DFT results

| Crystal | Space group | Case | Theory | Remark | Result | experiment |
|---|---|---|---|---|---|---|
| ordered In0.75Al0.25P0.75Sb0.25 | R3m, no. 160 | - | HSE | - | calculated minimum direct band gap 0.155 eV | - |
| Sr4SnP | P4/mmm, no. 123 | - | r²SCAN | - | average volume per atom 37.0 Å3/atom | - |
| TiRhCo2 | P4/mmm, no. 123 | - | SOGGA11 | - | average volume per atom 12.8 Å3/atom | - |
| BaMg5P4 | P-3m1 | - | r2SCAN+SOC | - | harmonic average of the effective mass of holes over crystal directions 0.348 mₑ | - |
| Mn2Ge | P6_3/mmc, no. 194 | -0.5% equibiaxial strain in (0001) | r²SCAN | - | unit cell dimension a 4.225 Å; cell parameter along the c axis 5.290 Å; density 7.413 g/cc; nearest-neighbor distance averaged over all atoms 2.508 Å; shortest Ge nearest-neighbour distance 2.439 Å; longest center-to-vertex distance in the Ge coordination polyhedron 2.775 Å | - |
| SrPbSn2O6 | R3, no. 146 | -0.8% strain applied along the [0001] axis | r²SCAN | - | unit cell dimension a 5.586 Å; cell parameter along the c axis 16.73 Å; density 6.923 g/cc; nearest-neighbor distance averaged over all atoms 2.135 Å; shortest Pb nearest-neighbour distance 2.364 Å; longest center-to-vertex distance in the Pb coordination polyhedron 2.364 Å | - |
| Co7Al2 | P-3m1, no. 164 | - | PBEsol+DMFT | - | largest paramagnetic-state d-shell local moment at long times 1.473 μ_B; largest equal-time local magnetic moment of any d shell 1.810 μ_B; quasiparticle mass renormalisation 3.304 | - |
| Ag2HgSnS2TeSe | Cm, no. 8 | - | DFT-LDA | doubtful: it includes the strain energy of another functional's geometry | ΔH_mix relative to Ag2HgSnS2Se2 (Fmm2) and Ag2HgSnS2Te2 (Fmm2) -0.718 meV per atom | - |
| Mn3ZnC | Pm-3m, no. 221 | +2.4% equibiaxial strain in (110) | r²SCAN | - | lowest zone-center optical phonon frequency (negative if imaginary) 134.5 cm^-1 | - |
| BeCu2SnSeS3 | P1, no. 1 | external pressure of 10 GPa | MS2 | - | calculated electronic band gap 1.08 eV | - |
| Y2HfN | Immm, no. 71 | using the Sc2HfN cell parameters | PET-OMat-S (machine-learned potential) | without LO-TO splitting | highest phonon wavenumber at q = 0 (without LO–TO splitting) 556 cm^-1 | - |
| cubic ZrPt3 | - | - | DFT-LDA | - | average volume per atom 15.6 Å3/atom | volume = 15.88 Å³/atom (diffraction) |
| HfTeF2 | R3m | - | HSE | without LO-TO splitting | highest phonon wavenumber at q = 0 (without LO–TO splitting) 490 cm^-1 | - |
| La2AuAg3 | Pmm2 | - | r²SCAN | - | D(E) averaged from about 0.4 eV below to about 0.4 eV above EF 0.707 states/eV per atom | - |
| ordered AlP0.5As0.5 | P-4m2, no. 115 | -2.4% strain applied along the [001] axis | DFT-LDA | - | average volume per atom 21.0 Å3/atom | - |
| Ag3CuCl4 | I-42m | - | MACE-MPA-0 (machine-learned potential) | - | G_VRH 3.72 GPa; isotropic Young's modulus in the Voigt–Reuss–Hill (VRH) scheme 10.79 GPa; C11 38.15 GPa; C12 33.60 GPa; C13 33.26 GPa; C33 37.97 GPa | - |
| hexagonal Mn3Ge | P63/mmc | +0.8% biaxial strain in the (0001) plane | LDA+SOC | - | D(E) averaged from about 0.2 eV below to about 0.2 eV above EF 1.574 states/eV per atom; maximum atom-resolved spin moment 2.010 μ_B; highest atom-resolved orbital moment mL in absolute value 0.027 μ_B | unstrained Mn3Ge (hexagonal, breathing kagome, P63/mmc): ordered moment = 2.2 μB (for Mn, 10 K, polarized neutron diffraction) |
| ordered Mg2Si0.5Ge0.5O4 | P3m1, no. 156 | - | r²SCAN | - | average high-frequency dielectric constant 2.841; directionally averaged long-wavelength refractive index 1.686; birefringence Δn (ne − no) 0.044 | - |
| RbPtO6I | P312 | +0.8% biaxial strain in the (11-20) plane | GGA-PBEsol | without LO-TO splitting | highest phonon wavenumber at q = 0 (without LO–TO splitting) 642 cm^-1 | - |
| SrZnPt2Sn | I-4m2, no. 119 | - | GAM | - | heat of formation -0.43 eV/atom | - |
| Sr3Ca3GeO8 | C2/m, no. 12 | - | vdW-DF3-opt2 | - | average volume per atom 15.4 Å3/atom | - |
| Hg2Zn3S2Te3 | R3m | -1% biaxial strain in the (10-10) plane | PET-OMat-S (machine-learned potential) | - | strain energy per atom 1.446 meV per atom; mean in-plane stress σ∥ (positive = tensile) -0.794 GPa | - |
| Rb3K3OSe2 | Fmm2, no. 42 | - | WC | - | electron effective mass 0.27 mₑ | - |
| Mg3Au2In | P4/mmm, no. 123 | - | SG4 | - | heat of formation -0.42 eV/atom | - |